Simulation summary

Compound  Space group  Case  Theory  Remark  Result  lab value
hexagonal ScB3N4  P-6m2  -  r²SCAN+rVV10  -  density of states within about 0.2 eV of the Fermi level 0.245 states/eV per atom  -
tetragonal CsGeClI2  P4/mmm  -  PBEsol  -  elastic constant C33 56.31 GPa; elastic constant C44 11.70 GPa; Poisson's ratio (Hill average) 0.261; longitudinal speed of sound in a polycrystal 3.083 km/s; transverse speed of sound in a polycrystal 1.753 km/s; elastic Debye temperature 175.2 K  -
monoclinic SrLa2HfO6  P2_1/c  -  LDA  -  computed band gap 4.40 eV  -
WMoS2Se2  P-6m2  +3% biaxial strain in the (0001) plane  GFN1-xTB (tight binding)  doubtful: it relaxed to a cell whose proportions differ from the given one's by over 8%  energy relative to the unstrained cell 18.81 meV/atom; mean in-plane stress, positive in tension 5.267 GPa  -
monoclinic TaSi5Ge6  C2  -  PBE  doubtful: it includes the strain energy of another functional's geometry  formation energy 0.30 eV/atom  -
wurtzite aluminium phosphide  -  -  vdW-DF-C09  -  lowest optical phonon at the zone centre (negative if imaginary) 94.92 cm⁻¹  -
Mg2ZnSTe2  P3m1  -  PBE  -  volume 29.2 Å³/atom  -
pyrochlore Hg2Nb2O7  -  ε_biax = +1% in the (001) plane  PBE  -  mean in-plane stress, positive in tension 2.434 GPa  -
tetragonal NaSnP  P4/nmm  keeping the NaZnP lattice  revPBE  -  computed band gap 0.00 eV  unstrained NaSnP (P63mc): optical gap 0.95 eV (from a Tauc plot for an indirect gap, at an unstated temperature, by diffuse reflectance)
hexagonal zinc(II) sulfide  -  -  LDA  -  volume 18.7 Å³/atom  volume 19.81 Å³/atom (diffraction)
3C-silicon carbide  -  pressurized to 7.5 GPa  PBE0@PBE  -  computed band gap 2.88 eV  SiC (β (cubic, diamond-type), F-43m) at ambient pressure: band gap 2.2 eV
Cu5NiSn2  Amm2  -1% biaxial strain in the (010) plane  PET-OMat-S (machine-learned potential)  -  energy relative to the unstrained cell 1.570 meV/atom; mean in-plane stress, positive in tension -1.689 GPa  -
rock-salt cesium iodide  -  +3% (001) biaxial strain, out-of-plane dimension fixed  LAK  -  energy relative to the unstrained cell 9.201 meV/atom; mean in-plane stress, positive in tension 0.799 GPa  -
zirconium diselenide  -  two-dimensional (2D) nanosheet, uniaxial strain of +1.2% parallel to the shortest primitive vector  MACE-MPA-0 (machine-learned potential)  -  lowest optical phonon at the zone centre (negative if imaginary) 116.7 cm⁻¹  -
3C-elemental silver  -  -  r2SCAN  -  bulk modulus 103 GPa  bulk modulus 100 GPa (fcc)
tetragonal Mg3PdNi8  P-4m2  -  SevenNet-l3i5 (machine-learned potential)  -  formation energy -0.19 eV/atom  -